Computed values

MACE-MPA-0 (machine-learned potential) predicts that TaAsO (space group C2/m) (remark: without LO-TO splitting) has an ω$_{max}$(Γ) of 679 cm^-1.

DFT-r2SCAN gives trigonal Te (space group P3121) (remark: without LO-TO splitting) an ω$_{max}$(Γ) of 142 cm^-1. When it is measured, the highest zone-centre phonon is 141 cm⁻¹ (Raman at room temperature).